| Crystal | Symmetry | System | Theory | Remark | Result | experiment |
|---|---|---|---|---|---|---|
| ordered Ge0.625Si0.375 | Cm | -1% uniaxial strain along [010] | AM05 | - | energy relative to the unstrained cell 1.030 meV/atom; uniaxial stress, positive in tension -1.480 GPa | - |
| SnBiSbTe4 | - | two-dimensional crystal | LDA (VWN) | - | theoretical band gap 0.6 eV | - |
| MoIr | R-3m | - | PW91 | - | formation energy -0.1 eV/atom | - |
| ordered HgS0.6Se0.4 | R3m | - | PET-MAD-S 1.6+D3(BJ) (machine-learned potential) | - | shear modulus (Hill average) 12.26 GPa; Young's modulus (Hill average) 34.14 GPa; elastic constant C11 70.57 GPa; elastic constant C12 47.51 GPa; elastic constant C13 39.19 GPa; elastic constant C33 82.69 GPa | - |
| BaRuN2 | R3m | - | r2SCAN+rVV10 | doubtful: it includes the strain energy of another functional's geometry | formation energy 0.2 eV/atom | - |
| Bi4AsO4I | C2/m | +1.5% uniaxial strain along [001] | DFT (r2SCAN) | - | volume 21 Å³/atom | - |
| HfGeO4 | P321 | at 0.5 GPa | MACE-MPA-0 (machine-learned potential) | - | volume 22 Å³/atom | HfGeO4 (I41/a) at ambient pressure: volume = 10.34 Å³/atom (diffraction) |
| SnO2 | P3_121 | - | r2SCAN+D3(BJ) | - | volume 16 Å³/atom | SnO2 (P42/mnm): volume = 11.91 Å³/atom (diffraction) |
| Cd2MgF6 | P-3m1 | - | GW (G0W0 from PBEsol) | - | theoretical smallest direct gap 6.791 eV | - |
| ordered GaP0.5Sb0.5 | R-3m | - | BLYP | - | theoretical band gap 0.0 eV | - |
| V2H | C222 | - | DFT (r2SCAN) | - | formation energy -0.2 eV/atom | - |
| SrFeNO2 | P4/mmm | - | DFT-PBE | - | formation energy -1.2 eV/atom | - |